First-principles data

Within DFT-PBE, MgIr2O4 (Fd-3m) is found to have a V/N of 12.0 A^3/atom. IrCoNi2Si4 (Pm) (+2.4% biaxial strain in the (001) plane) was studied in DFT-PBE, where its V/N equals 13.1 A^3/atom. Pb5HgS3Te3 (P3m1) was studied in DFT-r2SCAN, where its V/N equals 38.2 A^3/atom. α-gallium arsenate (P3_121) (+3% isotropic strain within the (11-20) plane) was studied in DFT-PBE, where its V/N equals 15.2 A^3/atom. Experiment gives unstrained GaAsO4 (P3121) a volume of 13.63 Å³/atom (293 K, diffraction). Na3Li3Bi2 (P3m1) was studied in RPBE, where its V/N equals 27.9 A^3/atom. Within DFT-PBEsol, Nb3Co3GeSi2 (P-6) is found to have a V/N of 13.4 A^3/atom. Within DFT-r2SCAN, MgCd2Zn3Se6 (P31m) is found to have a V/N of 25.3 A^3/atom. ordered In0.25Ga0.75N (Pm) was studied in DFT-PBE, where its V/N equals 12.8 A^3/atom. Bi5Sb3 (R3m) (at 1.5 GPa) was studied in r²SCAN+rVV10, where its V/N equals 32.6 A^3/atom. Within DFT-r2SCAN, Cu3Au-type HfRh3 (at 12 GPa) is found to have a V/N of 14.3 A^3/atom. In experiments on HfRh3 (Pm-3m) at ambient pressure, the volume is 14.96 Å³/atom (diffraction). Within PET-OMAD-S (machine-learned potential), cuprite (cuprous oxide) is found to have a V/N of 12.6 A^3/atom. In experiments on it, the volume is 12.96 Å³/atom (diffraction). Within rigid-ion Morse (force field), BaSrTi2O6 (Fm-3m) (+0.75% biaxial strain in the (111) plane) is found to have a V/N of 12.6 A^3/atom.